Simulation summary

| Compound | Symmetry | System | Theory | Remark | Result | measured |
|---|---|---|---|---|---|---|
| monoclinic Li2CSe3 | C2/m | - | PBE+D4 | - | calculated smallest direct gap 0.296 eV | - |
| Ni3Pt | R-3m | - | PET-OMat-S (machine-learned potential) | - | volume 12 Å³ per atom | - |
| orthorhombic ReFePtNi | Pmmm | - | DFT-PBE | not the ground state | formation energy 0.1 eV per atom | - |
| monoclinic In4SiO8 | C2/m | at 4.5 gigapascals | MACE-MPA-0 (machine-learned potential) | - | volume 13 Å³ per atom | - |
| Sb3NTe3 | P-62m | - | DFT-PBE | - | volume 32 Å³ per atom | - |
| trigonal Au2In6Sn | P-3m1 | - | DFT-r2SCAN | - | lattice constant a 4.700 Å; lattice constant c 24.32 Å; density 8.579 g/cm³; mean distance to the nearest neighbour 2.883 Å; shortest distance from Sn to its first shell of neighbours 3.001 Å; longest distance from Sn to its first shell of neighbours 3.344 Å | - |
| SiO2 | Pbcn | on the lattice of GeO2 | HSEsol | - | calculated smallest direct gap 4.617 eV | unstrained SiO2 (P42/mnm): optical gap = 8.75 eV (single crystal, 290 K, optical absorption threshold) |
| MnBr2 (manganous bromide) | - | 2D sheet | DFT-r2SCAN | without LO-TO splitting | highest zone-center phonon 226 cm⁻¹ | - |
| trigonal HfTiSe4 | P-3m1 | - | rev-vdW-DF2 | - | calculated band gap 0.0 eV | - |
| orthorhombic BaSrTi2O6 (BST 50/50) | Amm2 | (001) plane strained biaxially by +3% | DFT-r2SCAN | - | energy relative to the unstrained cell 23.51 meV/atom; mean in-plane stress, positive in tension 9.469 GPa | - |
| EuEr2O4 | Pnma | - | PBE+U | - | volume 15 Å³ per atom | - |
| TaP | P-62m | - | DFT-PBEsol | - | density 10.05 g/cm³; mean distance to the nearest neighbour 2.416 Å; lattice constant a 6.141 Å; lattice constant c 3.215 Å; mean distance from the P site to its 5 nearest neighbours 2.469 Å | TaP (I41md): density = 11.1 g/cm³ |
| orthorhombic Ta2WSi6 | C222 | - | PET-OMat-S (machine-learned potential) | - | volume 14 Å³ per atom | - |
| orthorhombic Li2SiO3 (dilithium metasilicate) | Cmc2_1 | - | HSE06@PBE | - | calculated band gap 7.1 eV | - |
| monoclinic Ni4SiGe3 | Pm | - | LAK | doubtful: it includes the strain energy of another functional's geometry | formation energy -0.1 eV per atom | - |
| rhombohedral NiCu2Al | R-3m | uniaxial [0001] strain of +0.75% | MACE-MPA-0 (machine-learned potential) | - | volume 13 Å³ per atom | - |
| GeSb2S2Te2 | - | 2D sheet, biaxially strained in plane by +0.8% | rVV10 | - | electron effective mass 0.12 electron masses | - |
| hexagonal MoPtSe4 | P-6m2 | - | rev-vdW-DF2 | - | density of states within about 0.2 eV of the Fermi level 0.524 states/eV per atom | - |
| ZnSnO2 | P4/nmm | - | r2SCAN+D3(BJ) | - | electron effective mass 0.38 electron masses | - |
| trigonal ZnAl2SnO6 | P-3m1 | (0001) plane strained biaxially by +2% | B3LYP | - | calculated band gap 0.2 eV | - |
| monoclinic WMoS2Se2 | Pm | - | optB88-vdW | doubtful | electron effective mass 0.57 electron masses | - |
| tetragonal In3P2As | I-4m2 | (100) plane strained biaxially by -0.8% | DFT-HSE06 | - | calculated band gap 1.1 eV | - |
| orthorhombic VPt2Si3 | Pmc2_1 | (001) plane strained biaxially by -2.4% | DFT-r2SCAN | - | calculated band gap 0.0 eV | - |
| hexagonal Zn2Al2O5 | P6_3/mmc | (10-10) plane strained biaxially by -2% | DFT-PBEsol | - | lattice constant c 21.87 Å; density 4.861 g/cm³; mean distance to the nearest neighbour 1.896 Å; shortest distance from Zn to its first shell of neighbours 1.926 Å; longest distance from Zn to its first shell of neighbours 1.943 Å; strain normal to the (10-10) plane 2.260 % | - |